triclinic Mo4Ru2BiSe8 in P-1 by r²SCAN+rVV10 => V/N 20.7 A^3/atom
CsTlF2 in P21/m by r²SCAN+rVV10 => V/N 23.8 A^3/atom
spinel mercury thioindate by r²SCAN+rVV10 => V/N 23.1 A^3/atom [measured: volume 22.57 Å³/atom (diffraction)]
TiCuGa2 in P4/mmm by PBE => V/N 14.7 A^3/atom
tetragonal RuTcThP2 in P4/nmm by r2SCAN => V/N 16.8 A^3/atom
CuAlPo2 in I-42d by r²SCAN+rVV10 => V/N 30.1 A^3/atom
tetragonal CuLaAs2 in P4/nmm by PBEsol => V/N 20.1 A^3/atom
rhombohedral TiZnPr2O6 in R-3 by r2SCAN => V/N 12.1 A^3/atom
LiPt in P-6m2 by r2SCAN => V/N 13.6 A^3/atom [measured: volume 13.62 Å³/atom (diffraction)]
monoclinic AuLu6Na5S12 in C2 by HSE06 => V/N 22.5 A^3/atom
tetragonal Os2CsP2 in I4/mmm by r²SCAN+rVV10 => V/N 22.3 A^3/atom
rhombohedral Sc2CI2 in R-3m by optB86b-vdW => V/N 22.9 A^3/atom